Calculated properties

At the r²SCAN level, In (indium) (R-3m, No. 166) shows a volume of 32.7 A^3/atom. Experimentally, In (I4/mmm) has a volume of 26.14 Å³/atom (diffraction).
According to PBEsol, NiAs-type PtSb (P63/mmc) has a volume of 20.6 A^3/atom. As measured, it has a volume of 20.20 Å³/atom (diffraction).
According to PBEsol+D3(BJ)+U, Zn2STe (P-4m2, No. 115) (+1.5% (001) biaxial strain) has a volume of 22.4 A^3/atom.
According to PBE+D3(BJ), MgCdS2 (P3m1) (+3% uniaxial strain along [0001]) has a volume of 23.9 A^3/atom.
According to PET-MAD-S 1.6 (machine-learned potential), VMoN2 (Imm2) has a volume of 9.3 A^3/atom.
At the PBE level, MoRu3 (Pm-3m, No. 221) shows a volume of 14.2 A^3/atom.
According to r²SCAN, TaSiC2 (R3m) has a volume of 12.3 A^3/atom.
At the PBEsol level, YNaSe2 (R-3m, No. 166) shows a volume of 25.0 A^3/atom.
At the PBEsol level, Ga2AlN2P (I-4m2, No. 119) shows a volume of 13.5 A^3/atom.
At the PBEsol level, hexagonal nickel selenide (P6_3/mmc, No. 194) shows a volume of 14.7 A^3/atom. As measured, it has a volume of 15.55 Å³/atom (diffraction).
According to PBE, rutile-type silica has a volume of 8.0 A^3/atom. In the lab, it shows a volume of 7.77 Å³/atom (diffraction).
At the PBEsol level, HfTaC2 (P-3m1, No. 164) shows a volume of 12.2 A^3/atom.
At the SevenNet-l3i5 (machine-learned potential) level, ZnMg2O3 (P-3m1, No. 164) shows a volume of 9.8 A^3/atom.
According to SCAN, rock-salt calcium telluride has a volume of 32.3 A^3/atom. As measured, it has a volume of 31.93 Å³/atom (diffraction).
At the PBE level, LaAlGe (I41md) shows a volume of 23.9 A^3/atom. Experiment gives it a volume of 23.23 Å³/atom (diffraction).
According to PBEsol, cesium silver antimony chloride double perovskite (+1.2% (111) biaxial strain) has a volume of 29.8 A^3/atom. Measurements on unstrained Cs2AgSbCl6 (Fm-3m) find a volume of 30.32 Å³/atom (213 K, diffraction).
According to PET-OMAD-S (machine-learned potential), KLaS2 (R-3m) (+4.5% biaxial strain in the (0001) plane) has a volume of 29.6 A^3/atom. In experiments on unstrained KLaS2 (R-3m), the volume is 28.79 Å³/atom (300 K, diffraction).
At the r²SCAN level, YB6 (Pm-3m) shows a volume of 9.8 A^3/atom.
At the PET-OMAD-S (machine-learned potential) level, Zn5Ca (P6/mmm, No. 191) shows a volume of 16.7 A^3/atom.
According to PBE, fcc Ca (Fm-3m) has a volume of 40.1 A^3/atom. Measurements on it find a volume of 43.34 Å³/atom (diffraction).
According to PBEsol, W3Mo (P4/mmm) has a volume of 15.6 A^3/atom.
At the PBEsol level, AlScN2 (R-3m, No. 166) shows a volume of 9.7 A^3/atom.
At the PW91 level, In3Pt2 (P-3m1, No. 164) shows a volume of 20.7 A^3/atom.
At the PBEsol level, AlGaN2 (P3m1, No. 156) (-1.2% (0001) biaxial strain) shows a volume of 10.7 A^3/atom.
At the LDA level, AgNiMg2Sb2 (P-4m2, No. 115) shows a volume of 19.5 A^3/atom.
According to PBEsol, RhGa (P213) has a volume of 13.9 A^3/atom. Experiment gives RhGa (Pm-3m) a volume of 13.55 Å³/atom (diffraction).
At the rev-vdW-DF2 level, rutile SnO2 (P42/mnm) (at 12 GPa) shows a volume of 11.9 A^3/atom. When SnO2 (P42/mnm) at ambient pressure is measured, the volume is 11.91 Å³/atom (diffraction).
At the WC level, TiSiO4 (titanium orthosilicate) (I-4m2, No. 119) (uniaxial [110] strain of +2.4%) shows a volume of 10.2 A^3/atom.
At the PBE level, SrBaCl4 (P4/mmm, No. 123) shows a volume of 31.4 A^3/atom.
According to PBEsol, zinc-blende ZnO (+1.5% (001) biaxial strain) has a volume of 11.8 A^3/atom. When unstrained ZnO (P63mc) is measured, the volume is 11.90 Å³/atom (298 K, diffraction).
At the PBEsol level, antifluorite lithium telluride shows a volume of 22.3 A^3/atom. In experiments on Li2Te (Fm-3m), the volume is 22.93 Å³/atom (diffraction).
According to r²SCAN, rock-salt scandium antimonide (Fm-3m, No. 225) has a volume of 25.4 A^3/atom. When it is measured, the volume is 25.14 Å³/atom (diffraction).